Simulation summary

Cd3Zn3S2Se4 [Pm], -0.8% biaxial strain in the (001) plane by HSE06 hybrid DFT → calculated lowest direct bandgap 1.747 eV
Cs4IrS4 [#12], -1.5% uniaxial strain along [100] by HSE06 hybrid DFT (remark: not the ground state) → volume per atom 36.6 A^3/atom
LaHfNbO6 [#149] by DFT-LDA (remark: doubtful) → hole conductivity effective mass (directional harmonic mean) 1.944 m_e
MoIr8 [#139] by HSE06 hybrid DFT (remark: doubtful: it includes the strain energy of another functional's geometry) → E_form -0.18 eV/atom
Cs2Rb2HgSb2 [#166] by GLLB-SC → calculated lowest direct bandgap 2.579 eV
Ti3VCo4 [#123] by r2SCAN meta-GGA (remark: doubtful: it includes the strain energy of another functional's geometry) → E_form -0.35 eV/atom
α-tetrathiafulvalene (C6H4S4) [#14], +1.5% biaxial strain in the (001) plane, other dimensions held by rVV10 → calculated lowest direct bandgap 1.296 eV
In3Se2S2 [C2/m] by MACE-MPA-0 (machine-learned potential) (remark: without LO-TO splitting) → maximum zone-center phonon frequency (no LO-TO splitting) 232 cm-1
CClN [R3m] by SevenNet-0+D3(BJ) (machine-learned potential) (remark: without LO-TO splitting) → maximum zone-center phonon frequency (no LO-TO splitting) 2276 cm-1; vs experimental value: CClN (Pmmn): highest zone-centre phonon 2210 cm⁻¹ (polycrystal, 78 K, Raman)
silicon ditelluride [#205], +1.6% uniaxial strain along [111], other dimensions held by DFT (PBEsol) → DOS within ~0.4 eV of E_F 0.574 states/eV per atom
CdZnS2 [#115], +1.6% biaxial strain in the (110) plane, other dimensions held by vdW-DF-cx → energy difference ΔE with respect to the unstrained lattice 5.328 meV atom⁻¹, half-trace of the in-plane stress tensor (compression negative) 2.344 GPa
NbMnPd6 [#123], at 10 GPa by HSE12 → volume per atom 14.4 A^3/atom